Computed values

formula & symmetry & functional & result & experiment \\
\hline
Sc2Rh5BeB2 & P4/mbm & PBE & formation energy -0.83 eV/atom & - \\
monoclinic manganese silver oxide (Mn$_2$Ag$_{15}$O$_3$) & C2/m & r²SCAN & density 9.39 g/cm³; energy above competing phases 55 meV/atom; cohesive energy 3.36 eV/atom; states at Fermi level 0.26 per eV per atom & - \\
tetragonal CsMgBi intermetallic & P4/nmm & r2SCAN+rVV10 & magnetic moment 0.00 μB/atom & - \\
tetragonal sodium vanadium nitride (NaVN$_2$) & I$\bar{4}$2d & r²SCAN & density 3.15 g/cm³; cohesive energy 4.74 eV/atom & - \\
orthorhombic sodium iron fluoride (NaFeF$_4$) & Cmmm & r2SCAN+U & density 3.34 g/cm³; energy above competing phases 31 meV/atom & NaFeF4 (NaNbO2F2 type, P21/c): density = 3.28 g/cm³ (single crystal, measured density) \\
triclinic cadmium manganese oxide (Cd$_3$Mn$_5$O$_{12}$) & P1 & PBE & density 5.95 g/cm³; energy above competing phases 42 meV/atom; cohesive energy 4.45 eV/atom & - \\
rhombohedral zirconium cobalt tin telluride (Zr$_{13}$Co$_{14}$Sn$_7$Te$_6$) & R3 & r²SCAN & volume 18.4 Å³/atom & - \\
Sr2PaCmO6 & P21/c & r²SCAN & formation energy -3.54 eV/atom & - \\
orthorhombic rubidium oxide (Rb$_2$O$_2$) & Immm & G0W0 from r2SCAN, before the exciton & calculated band gap by G0W0, before the exciton 4.49 eV & - \\
hexagonal LuMoCS & P6$_3$mc & PBE & formation energy -0.71 eV/atom & - \\
orthorhombic ordered SrMnSb$_{0.5}$As$_{1.5}$ & Imm2 & r2SCAN+rVV10 & largest atomic moment 3.93 μB; magnetisation 0.00 T; lead of parallel spins over the best other order -450 meV per magnetic atom & - \\
orthorhombic molybdenum manganese phosphide (MoMnP) & Pnma & r²SCAN & formation energy -0.46 eV/atom & - \\
TlLuO2 & R-3m & r²SCAN & density 10.53 g/cm³; energy above competing phases 101 meV/atom & - \\
orthorhombic calcium manganese fluoride (CaMnF$_4$) & Cmc2$_1$ & PBE & formation energy -3.05 eV/atom & - \\
tetragonal lanthanum mercury germanide (La$_2$HgGe$_2$) & P4/mbm & r²SCAN & volume 26.4 Å³/atom & - \\
cubic PH$_4$Cl & F$\bar{4}$3m & r2SCAN+D4 & density 1.30 g/cm³; energy above competing phases 53 meV/atom & - \\
LiZnPS4 & P-42c & r2SCAN+rVV10 & volume 20.6 Å³/atom & LiZnPS4 (I-4): volume = 20.96 Å³/atom (diffraction) \\
triclinic Cu$_2$B$_2$O$_5$ & P$\bar{1}$ & HSE06 & calculated least direct gap 4.07 eV & - \\
monoclinic CuTeCl & Pm & r2SCAN+rVV10 & density 4.97 g/cm³; energy above competing phases 63 meV/atom; cohesive energy 3.05 eV/atom; states at Fermi level 0.25 per eV per atom & - \\
orthorhombic rubidium copper phosphide (Rb$_2$CuP) & Cmcm & r2SCAN+rVV10 & formation energy -0.40 eV/atom & - \\
Cs4Pu3O12 & Immm & r²SCAN & volume 21.4 Å³/atom & - \\
orthorhombic HfVMo intermetallic & Imma & r²SCAN & bulk modulus 184 GPa & - \\
tetragonal sodium magnesium nitride (NaMgN) & P4/nmm & r2SCAN+rVV10 & volume 13.4 Å³/atom & - \\
3R-AgInO$_2$ & - & HSE06 & magnetic moment 0.00 μB/atom & - \\